CuAu-ordered copper aluminum sulfide, Cu-on-Al antisite defect (Cu_Al) / HSE06 (remark: further charges may be stable) / transition level above valence band (0/-1): 0.22 eV / transition level below conduction band (0/-1): 2.54 eV / transition level above valence band (-1/-2): 1.24 eV / transition level below conduction band (-1/-2): 1.52 eV
tantalum(V) oxide (Ta2O5) (Cm), substitutional Mo on the Ta site (Mo_Ta), Wyckoff 2a (0.48, 0, 0.45), at the chemical potential limit that most favors the defect / r2SCAN with HSE06 band edges (remark: further charges may be stable) / formation energy with Fermi level at valence band top (charge +1): 0.04 eV / formation energy with Fermi level at valence band top (charge 0): 3.10 eV / formation energy with Fermi level at valence band top (charge -1): 6.64 eV / formation energy with Fermi level at valence band top (charge -2): 10.16 eV / formation energy with Fermi level at valence band top (charge -3): 14.22 eV
Hg2CdZnS4 (I-42m), Li on Zn's site, in the growth that favours it most / r2SCAN with HSE06 band edges / formation energy with Fermi level at valence band top (charge +1): 0.47 eV / formation energy with Fermi level at valence band top (charge -1): 1.10 eV
intermetallic Y4RhIr2(01-12) surface (R-3m), half a layer of Rh termination above 2 Y / r2SCAN / outer atoms move out from slab middle (Rh): -0.50 Å
intermetallic Zr2Ta3Ir(0001) surface (P63/mmc), half a layer of Zr termination above Ir and, on the other side, half a layer of Zr termination above 3 Ta / r2SCAN / mean surface energy: 2.79 J/m² / mean tensile surface stress averaged over directions: 2.1 N/m
calcium bismuth hafnium oxide (CaBi2HfO6) (R3), substitutional Tb on the Ca site (Tb_Ca) / r2SCAN with HSE06 band edges / emission width at 300 K (hole capture at charge -1): 0.55 eV
InGa3O6 (P-1), N on O's site, site 2i at 0.46 0.35 0.93 / HSE06 / transition level above valence band (+1/0): 0.99 eV / transition level below conduction band (+1/0): 2.77 eV / transition level above valence band (0/-1): 1.76 eV / transition level below conduction band (0/-1): 2.00 eV
Ni2Lu Laves phase, neutral Lu vacancy defect (Vac_Lu), Lu-rich conditions / r2SCAN / unrelaxed formation energy: 2.92 eV / change of net moment: 0.0 μB
anti-Ruddlesden-Popper Ba4Sb2O(101) surface, half a layer of BaO termination above Ba, from the bulk band edges / r2SCAN+rVV10 / electron affinity: 1.48 eV
AlAg2BSe4 (I-4), substitutional Be on the B site (Be_B) / r2SCAN with HSE06 band edges / transition level above valence band (0/-1): 0.12 eV / transition level below conduction band (0/-1): 2.24 eV
PbFCl-type strontium fluoride chloride, Cl vacancy defect (Vac_Cl) / HSE06 / transition level above valence band (+1/0): 5.65 eV / transition level below conduction band (+1/0): 1.72 eV / transition level above valence band (0/-1): 6.56 eV / transition level below conduction band (0/-1): 0.80 eV
K2Te3 (Pnma), Sb on Te's site, site 4c at 0.38 0.25 0.19, in the growth that favours it most / r2SCAN+rVV10 with HSE06 band edges (remark: further charges may be stable) / formation energy with Fermi level at valence band top (charge 0): 0.65 eV / formation energy with Fermi level at valence band top (charge -1): 1.58 eV
calcium iron oxide (Ca3Fe2O7) (Cmc21), neutral Fe vacancy defect (Vac_Fe), Fe-rich conditions / r2SCAN+U / defect formation energy: 6.41 eV
Ag2GaAlSe4 (I-4), (102) surface, ending in Se over Ag2GaAlSe2, from the bulk band edges / HSE06 / ionization energy: 6.21 eV
wurtz-stannite GaCd2AgS4 / r2SCAN / volume: 23.5 Å³/atom; vs experimental value: volume = 23.30 Å³/atom (293 K, diffraction)
niobium vanadium sulfide (Nb4VS8) (P63/mmc), (10-10) face, half a layer of Nb termination above 2 S / r2SCAN / outer atoms move out from slab middle (Nb): -0.25 Å
magnesium mercury sulfide (MgHgS2) (P3m1), substitutional F on the S site (F_S), 1b position, fractional coordinates 1/3, 2/3, 0.1 / r2SCAN with HSE06 band edges / transition level above valence band (+1/-1): 1.49 eV / transition level below conduction band (+1/-1): 0.24 eV
HfNb2C2 (Immm), (001) surface, ending in half a plane of Hf over C / r2SCAN / surface energy: 2.91 J/m2
zinc-blende CdTe (F-43m), Cl on Te's site next to Cl on Te's site / HSE06 (remark: the host may rearrange around Cl_Te–Cl_Te(0)) / metastable transition level above valence band (+1/0): 1.03 eV / metastable transition level below conduction band (+1/0): 0.48 eV
Ti2GeSi (P21/m), dilute Y solute / r2SCAN (remark: it replaces Ti) / heat of solution at saturation: 1.51 eV / change of volume: 13.2 Å³ per solute atom
Ti4CO(101) surface (I41md), Ti termination above Ti2O, Ti and C and, on the other side, O termination above Ti and Ti2C / r2SCAN / mean surface energy: 2.12 J/m² / mean tensile surface stress averaged over directions: 1.0 N/m
tetragonal strontium titanium oxide, interstitial Mn (Mn_i) diffusion, +3 charge state, unpaired electrons: 4 / r2SCAN / migration barrier (in all three dimensions): 1.47 eV
tetragonal BaTiO3 (P4mm), Mo on Ba's site / r2SCAN with HSE06 band edges (remark: further charges may be stable; By its imaginary polar vibration the perfect crystal would distort at 0 K, and these numbers are for the undistorted form) / zero phonon line (hole capture at charge +3): 1.89 eV / relaxation energy (hole capture at charge +3): 0.74 eV / mean phonon energy (hole capture at charge +3): 69 meV / lower bound on the Huang Rhys factor (hole capture at charge +3): 10.7 / classical barrier to nonradiative capture (hole capture at charge +3): 0.45 eV / emission peak if radiative (hole capture at charge +3): 1.15 eV
nickel hafnium antimonide (Ni2HfSb) (P63/mmc), Pt at infinite dilution / r2SCAN (remark: it replaces Ni; with a chemical potential of -0.07 eV for the replaced atom) / heat of solution from its element: -0.50 eV
bixbyite scandium(III) oxide, O vacancy defect (Vac_O) / PBE0 (remark: at or just beyond a band edge in HSE06) / transition level above valence band (-1/-2): 6.13 eV / transition level below conduction band (-1/-2): 0.33 eV
holmium cobalt germanide (HoCo2Ge2) (I4/mmm), (101) face, Ho termination above Co and, on the other side, Co termination above Ge / r2SCAN / mean surface energy: 1.87 J/m² / mean tensile surface stress averaged over directions: 0.3 N/m
MgZnSe2 (Cm), Li on Zn's site, site 2a at 0.75 0 0.25, in the growth that favours it most / r2SCAN+rVV10 with HSE06 band edges (remark: further charges may be stable) / formation energy with Fermi level at valence band top (charge 0): 0.98 eV / formation energy with Fermi level at valence band top (charge -1): 1.64 eV
K4Mo2O6S2·3H2O(10-1) surface (C2/c), K termination above S / r2SCAN / surface energy: 0.21 J/m2
SmCsSiS4 (P212121), Si vacancy defect (Vac_Si) / r2SCAN+rVV10 with HSE06 band edges (remark: 4f levels left out) / transition level above valence band (+2/0): 1.16 eV / transition level below conduction band (+2/0): 2.66 eV / transition level above valence band (0/-2): 2.24 eV / transition level below conduction band (0/-2): 1.58 eV / transition level above valence band (-2/-4): 3.30 eV / transition level below conduction band (-2/-4): 0.52 eV
Hg2Ge2As3P(100) surface (C2), half a layer of As termination above HgGe / r2SCAN+rVV10 / tensile surface stress averaged over directions: 1.2 N/m
Zr8CN2(100) surface (C2/m), Zr termination above Zr3N / r2SCAN / tensile surface stress averaged over directions: 1.7 N/m
intermetallic La12YSn3(001) surface (P4/mmm), LaY termination above 2 La / r2SCAN / work function: 2.81 eV